Within PBEsol, Pd₆Cu₆In₂Sn (C2/m) is found to have a mean atomic volume of 14.4 Å³ per atom.
Co₃Pt₃Ni₂ (Immm) was studied in EAM (force field), where its mean atomic volume equals 12.2 Å³ per atom.
Na₂AgAuTe₂ (P6̄m2) was studied in MACE-MPA-0 (machine-learned potential), where its mean atomic volume equals 27.6 Å³ per atom.
Within PBEsol, AuSn2 (C2/c) is found to have a mean atomic volume of 23.2 Å³ per atom. As measured, AuSn2 (Pbca) has a volume of 23.72 Å³/atom (diffraction).